Calculated properties

## Au<sub>5</sub>Zn<sub>3</sub> (P4/mmm), P = 10 GPa
r²SCAN+D3(BJ)+SOC results
calculated band gap: 0.00 eV

## FeNbO<sub>6</sub>Sr<sub>2</sub> (C2/m), -1.2% axial strain in the [010] direction
hybrid DFT (HSE06) results
remark: not the ground state
calculated band gap: 2.70 eV
measured: unstrained FeNbO6Sr2 (cubic double perovskite, Fm-3m): band gap 2.06 eV

## Cr4TiSe8 (P-3m1)
DFT (LDA) results
density of states within about 0.4 eV of the Fermi level: 0.577 states/eV per atom
spin polarisation near the Fermi level: 33.74 %
largest spin moment on one atom: 2.579 μB

## GaB2As2Sb (Imm2)
DFT-PBEsol results
volume: 17.5 Å³/atom

## CuPd<sub>2</sub>Sn (P4/mmm)
hybrid DFT (HSE06) results
density of states within about 0.2 eV of the Fermi level: 0.341 states/eV per atom
mean Fermi velocity: 7.787 10⁵ m/s
shear modulus (Hill average): 48.97 GPa
Young's modulus (Hill average): 132.3 GPa
elastic constant C11: 189.9 GPa
elastic constant C12: 116.7 GPa

## AgClH<sub>2</sub>O (Pmma), (001) in-plane biaxial strain of -1%
DFT (LDA) results
calculated smallest direct gap: 1.418 eV

## CsRhS<sub>2</sub> (R-3m)
DFT-PBEsol results
remark: doubtful
mean electronic relative permittivity: 11.15
long-wavelength refractive index (mean over directions): 3.340

## CuHfSn (P6<sub>3</sub>/mmc)
OFR2 results
remark: doubtful: it includes the strain energy of another functional's geometry
formation energy: -0.28 eV/atom

## Co<sub>13</sub>Rh<sub>3</sub> (Cmm2)
SevenNet-0 (machine-learned potential) results
volume: 11.4 Å³/atom

## MoB (I41/amd), at 6 GPa
SCAN+rVV10 results
calculated band gap: 0.00 eV
measured: MoB (α, I41/amd) at ambient pressure: band gap 0 eV (metallic, no gap)

## BiCoTa<sub>3</sub> (P2<sub>1</sub>/m)
DFT-PBEsol results
lowest optical phonon at the zone centre (negative if imaginary): 52.90 cm⁻¹

## CH3SiNO (Pnma), -1% biaxial strain in the (001) plane
DFT (r2SCAN) results
calculated smallest direct gap: 6.295 eV

## I<sub>2</sub>SeSr<sub>2</sub> (R-3m), cell parameters taken from Sr<sub>2</sub>TeI<sub>2</sub>
r²SCAN+D3(BJ) results
shear modulus (Hill average): 6.52 GPa
Young's modulus (Hill average): 15.29 GPa
elastic constant C11: 31.51 GPa
elastic constant C12: 4.89 GPa
elastic constant C13: 1.80 GPa

## In<sub>3</sub>Pt<sub>7</sub> (C2/m)
DFT-PBEsol results
volume: 16.2 Å³/atom

## AlIrSc (P-62m)
PET-OMat-S (machine-learned potential) results
remark: doubtful: it relaxed to a cell whose proportions differ from the given one's by over 8%
lowest optical phonon at the zone centre (negative if imaginary): 71.66 cm⁻¹

## cubic CaO<sub>3</sub>Si perovskite (Pm-3m)
DFT (r2SCAN) results
volume: 9.1 Å³/atom
measured: CaO3Si (P-1): volume 12.18 Å³/atom (diffraction)

## F<sub>2</sub>O<sub>2</sub>Pd (P-1)
rev-vdW-DF2 results
calculated smallest direct gap: 0.977 eV

## dimorphite (As<sub>4</sub>S<sub>3</sub>) (Pnma), (001) in-plane biaxial strain of +0.5%
mBEEF results
mean electron effective mass: 1.28 m_e

## Pb2SiC (R3m), at 1.5 GPa
GAM results
density of states within about 0.2 eV of the Fermi level: 0.292 states/eV per atom

## NiAs-type AlAs (P6<sub>3</sub>/mmc), +2% axial strain in the [0001] direction
GFN1-xTB (tight binding) results
remark: doubtful: it relaxed to a cell whose proportions differ from the given one's by over 8%
energy relative to the unstrained cell: 3.221 meV/atom
uniaxial stress, positive in tension: 2.481 GPa

## CdPb<sub>2</sub>S<sub>5</sub>Sn<sub>2</sub> (R-3m)
DFT (r2SCAN) results
volume: 24.5 Å³/atom

## Ag<sub>2</sub>HgSe<sub>4</sub>Si (I-42m)
vdW-DF-cx results
formation energy: -0.18 eV/atom

## 2H-AlCuO<sub>2</sub> (P6<sub>3</sub>/mmc), (10-10) plane strained biaxially by +1.5%, remaining dimensions unchanged
r²SCAN+D4 results
mean electron effective mass: 0.68 m_e

## C<sub>8</sub>Hf<sub>4</sub>MoSi<sub>3</sub> (P3m1)
mBEEF results
density of states within about 0.4 eV of the Fermi level: 0.224 states/eV per atom